{"formula": "Ti2W2Cu", "sg": "Cm, monoclinic", "case": "+2% uniaxial strain along [010]", "xc": "MACE-MPA-0 (machine-learned potential)", "average volume per atom [Å³ per atom]": 15.5}
{"formula": "Nb2CN", "sg": "R-3m", "xc": "PBE", "near-Fermi-level density of states (DOS, window half-width ≈ 0.2 eV) [states/eV per atom]": 0.311, "mean Fermi speed [10⁵ m/s]": 7.211}
{"formula": "PtGe", "sg": "F-43m, cubic", "xc": "PBEsol", "average volume per atom [Å³ per atom]": 21.4, "observed": "PtGe (Pnma): volume 16.14 Å³/atom (diffraction)"}
{"formula": "hcp Zn", "sg": "P63/mmc", "xc": "PBE", "average volume per atom [Å³ per atom]": 13.7, "observed": "volume 15.21 Å³/atom (diffraction)"}
{"formula": "AlTaO4", "sg": "Cmmm, orthorhombic", "xc": "PBE", "Debye temperature (elastic) [K]": 619.8}
{"formula": "BeCl2", "sg": "Fm-3m, cubic", "xc": "LDA (VWN)", "remark": "doubtful: it includes the strain energy of another functional's geometry", "total-energy difference E − E_Ibam [meV atom⁻¹]": 989.8}
{"formula": "Pb6S5Te", "sg": "P3m1", "xc": "MACE-MPA-0 (machine-learned potential)", "lowest zone-centre optic mode frequency (negative when imaginary) [1/cm]": 16.49}
{"formula": "PtCu4", "sg": "R-3m, rhombohedral", "case": "+1% biaxial strain in the (0001) plane", "xc": "SevenNet-l3i5 (machine-learned potential)", "strain energy [meV atom⁻¹]": 2.533, "average in-plane normal stress (+ tensile, − compressive) [GPa]": 3.064}
{"formula": "Ga2ScN3", "sg": "P6_3mc, hexagonal", "case": "+1.6% uniaxial strain along [11-20]", "xc": "CHGNet 0.3.0+D3(BJ) (machine-learned potential)", "strain energy [meV atom⁻¹]": 1.109, "uniaxial stress (+ tensile, − compressive) [GPa]": 1.777}
{"formula": "Ta3VO10", "sg": "Amm2, orthorhombic", "case": "+4.5% shear strain between [001] and [100]", "xc": "PBE", "strain energy [meV atom⁻¹]": -1.442, "σ_shear [GPa]": -0.130}
{"formula": "MnFe2Co8Ni", "sg": "Cmm2, orthorhombic", "case": "-3.6% biaxial strain in the (001) plane", "xc": "PBE", "net magnetization [μB per atom]": 1.75}
{"formula": "Ga2InAsSb2", "sg": "I-4m2, tetragonal", "case": "+4.5% shear strain between [001] and [110]", "xc": "WC", "near-Fermi-level density of states (DOS, window half-width ≈ 0.2 eV) [states/eV per atom]": 0.380}